Computed values

huanzalaite (MgWO4) / the Bethe-Salpeter equation (on r2SCAN's bands) / Bethe-Salpeter binding energy Eb of the first singlet exciton: 1.243 eV / energy of the first bright exciton relative to the lowest singlet exciton: 130 meV / offset above S1 of the lowest singlet exciton that is not optically dark: 130 meV / total oscillator strength f_tot of the first bright exciton: 1.34 per nm³ / oscillator strength of the first bright exciton along its strongest polarization direction: 4.0 per nm³ / exciton singlet–triplet splitting: 296.4 meV
hexagonal ScAgIn [P-62m, #189] / r2SCAN / ρ_calc: 6.96 g cm⁻³ / energy above the convex hull of competing phases: 78 meV atom⁻¹ / E_coh per atom: 3.43 eV atom⁻¹ / DOS(EF): 0.56 per eV per atom
trigonal Pd6S [P-31c, #163] / RPBE (remark: +0.63 eV on another face) / energy of adsorption of OH (GGA-RPBE): 0.87 eV
Zn2SiO4 [R-3], Al on Si's site / r2SCAN, against HSE06's band edges / acceptor CTL w.r.t. VBM: 1.82 eV / ionization energy of the deepest defect level, measured from the nearer band edge: 1.82 eV / defect luminescence band maximum: 1.96 eV / classical carrier capture barrier ΔEb: 0.92 eV
tetragonal Cu2MnSnTe4 [I-42m, #121] / r2SCAN+rVV10 / volume per atom: 28.9 Å³/atom
PtCu5Al2 [Pbam] / r2SCAN / compression modulus: 165 GPa
ZrZn [Pm-3m], (100) surface / the study of a molecule's splitting in DFT (r2SCAN, on a path from the gas that only a learned potential relaxed) (remark: on the Zr side of (100)) / r²SCAN barrier height Eb for dissociative chemisorption of gaseous H2: 0 eV
AgIn24As7Se24 [P1] / r2SCAN+rVV10 / magnetization M: 0.00 μB/atom
orthorhombic CaCd2Zn [Cmcm, #63] / r2SCAN / calculated electronic band gap: 0.00 eV
hexagonal Pa4Al3 [P6/mmm, #191], compare: mixture / LDA / volume in the local-density approximation: 20.79 Å³/atom / LDA formation energy: -0.143 eV atom⁻¹
trigonal Sr2Y2Hf2O9 [P-3c1, #165] / an estimate of Ce³⁺'s light (PBEsol ΔSCF and a learned potential's force constants) / estimated Ce³⁺ Stokes shift: 0.32 eV / estimated FWHM of each of the two Ce³⁺ emission bands at 300 K: 236 meV
trigonal CdSb2O6 [P-31m, #162] / HSE06 / calculated electronic band gap: 3.50 eV [experimental value: band gap 3.48 eV (powder, diffuse reflectance)]
tetragonal Li2PbGeS4 [I-42m, #121] / HSE06 / calculated electronic band gap: 3.06 eV [experimental value: band gap 2.41 eV (tetragonal)]
HgB4O7 [Pmn21] / a calculation of effective masses (r2SCAN on HSE06's structure, without spin-orbit coupling) / separation ΔE between the top valence band and the next lower band at the hole band edge: 0.00 eV
rock-salt ZrN [Fm-3m] / r2SCAN / compression modulus: 264 GPa [experimental value: bulk modulus 248 GPa]
monoclinic TiTa8W2 [C2/m, #12] / PBEsol / elastic shear modulus: 74 GPa / E: 199 GPa
FePdSb6 [Pn-3] / r2SCAN / heat of formation: -0.15 eV atom⁻¹
cubic Ni6Sn2B [Fm-3m, #225] / r2SCAN+rVV10 / ρ_calc: 9.36 g cm⁻³ / energy above the convex hull of competing phases: 48 meV atom⁻¹ / E_coh per atom: 4.96 eV atom⁻¹ / DOS(EF): 0.58 per eV per atom
tetragonal La2Cu2Ag (201) [P4/mbm, #127] / r2SCAN / specific surface energy: 0.87 J/m2
MgCd2ZnTe4 [I-4] / a calculation of effective masses (r2SCAN on HSE06's structure, without spin-orbit coupling) / effective electron mass mn* in the direction of lowest mass: 0.14 m_0 / maximum directional electron effective mass: 0.14 m_0 / electron DOS mass: 0.13 m_0 / splitting between the lowest and next conduction bands at the conduction band minimum: 1.28 eV / smallest splitting between the lowest and next conduction bands near the conduction band minimum: 1.19 eV / magnitude of the exchange splitting of the conduction band edge: 0.00 eV
orthorhombic AgGe2Te3 [Immm, #71] / r2SCAN+rVV10 / elastic shear modulus: 27 GPa / E: 71 GPa
monoclinic CaPb2O2Br2 (010) [C2/m, #12] / r2SCAN+rVV10 (remark: about 1.3 eV more on a face of like energy) / semilocal ionization energy: 5.30 eV / semilocal electron affinity χ = E_vac − EC: 2.55 eV
cubic TiTa3C4 [Pm-3m, #221] / r2SCAN / heat of formation: -0.81 eV atom⁻¹
zinc-blende GaP [F-43m] / QSGW with the vertex / quasiparticle band gap from QSGW including vertex corrections: 2.45 eV / Eg^dir (QSGW + vertex): 2.96 eV [experimental value: band gap 2.2 eV (p-type), smallest direct gap 2.78 eV (zincblende, 300 K)]